First-principles data

At the PET-MAD-S 1.6 (machine-learned potential) level, lonsdaleite Si (-0.5% axial strain in the [0001] direction) shows a volume of 20 Å³ per atom. As measured, unstrained Si (Fd-3m) has a volume of 20.02 Å³/atom (300 K, diffraction).
At the MS1 level, Ba2BiNbO6 (space group R-3) (under biaxial strain of -2% in the (0001) plane) shows a volume of 16 Å³ per atom.
At the r²SCAN level, Ca2AuGa3 (space group Cm) (-0.8% uniaxial strain along [001]) shows a volume of 21 Å³ per atom.
At the LDA level, La2InGe (space group Fm-3m) shows a volume of 27 Å³ per atom.
At the LDA level, Ti4RhCu3 (space group P4mm) shows a volume of 14 Å³ per atom.
At the HISS level, MnAl (space group P4/mmm) (at 5 GPa) (remark: doubtful) shows a volume of 14 Å³ per atom.
According to r2SCAN+rVV10, CaPdCoP2 (space group F222) has a volume of 15 Å³ per atom.
At the MACE-MPA-0 (machine-learned potential) level, Hf4PtCo (space group P4/mmm) shows a volume of 19 Å³ per atom.
At the r²SCAN level, In2GaAl2P5 (space group I-4m2) shows a volume of 22 Å³ per atom.
According to HSE, HfV2N3 (space group P-6m2) has a volume of 9 Å³ per atom.
At the LDA level, NbMoCu2Al4 (space group P-4m2) shows a volume of 14 Å³ per atom.
At the r2SCAN+rVV10 level, RuNi (space group R-3m) shows a volume of 12 Å³ per atom.
At the r²SCAN level, Ca2AuCuP2 (space group P-6m2) (under biaxial strain of -0.5% in the (10-10) plane) shows a volume of 20 Å³ per atom.
At the HSE level, Lu2N (space group P-3m1) shows a volume of 19 Å³ per atom.
At the vdW-DF2 level, CaAg2Se2 (space group P-3m1) shows a volume of 26 Å³ per atom.
At the HSE12s level, Hg4SeS2Te (space group Pm) shows a volume of 29 Å³ per atom.
According to GGA-PBEsol, CdHg2SeTe2 (space group I-4m2) has a volume of 33 Å³ per atom.
According to r2SCAN+SOC, Ge2Sn3Si2C (space group Amm2) has a volume of 23 Å³ per atom.
According to optB88-vdW, La2CoNiSe6 (space group R-3) has a volume of 22 Å³ per atom.
At the r²SCAN level, ScInAuAl (space group Pmmm) shows a volume of 19 Å³ per atom.
At the SevenNet-l3i5 (machine-learned potential) level, Ti3VCN3 (space group Pmm2) shows a volume of 10 Å³ per atom.
At the LDA level, AlBN2 (space group P-4m2) (under biaxial strain of +1% in the (001) plane) shows a volume of 8 Å³ per atom.
At the GGA-PBEsol level, Ga3BP4 (space group Amm2) shows a volume of 18 Å³ per atom.
At the r2SCAN+D3(BJ) level, B2 RuZr (space group Pm-3m) shows a volume of 17 Å³ per atom. Experimentally, it has a volume of 17.16 Å³/atom (diffraction).